Calculated properties

Ta3Pt4 (space group I4/mmm) by DFT (PBEsol) -> theoretical band-gap energy 0.00 eV
HgMgSe2 (space group I-42d) by hybrid DFT (HSE06) -> theoretical band-gap energy 1.64 eV
β-magnesium molybdate, ε_biax = -2.25% in the (001) plane, all other strains zero by PBEsol0 -> theoretical band-gap energy 6.01 eV [lab value: MgMoO4 (C2/m): optical gap = 4.97 eV (the energy at which the edge's Urbach tails converge, from 100 to 500 K, by optical absorption, on a single crystal)]
Al2Ti (space group Cmmm), pressurized to 6 GPa by DFT (r2SCAN) -> theoretical band-gap energy 0.00 eV
Ba3Pt4Sc (space group P4/mmm) by mBEEF -> theoretical band-gap energy 0.00 eV
GdHS (space group P4/nmm) by r2SCAN+SOC -> theoretical band-gap energy 0.00 eV
Ag2CoSc3 (space group P4/mmm), under biaxial strain of +1.5% in the (001) plane by DFT (PBEsol) -> theoretical band-gap energy 0.00 eV
C9H6FNO3Se (space group P-1), lattice parameters set to C9H6FNO3S values by HSE06+D3 -> theoretical band-gap energy 4.02 eV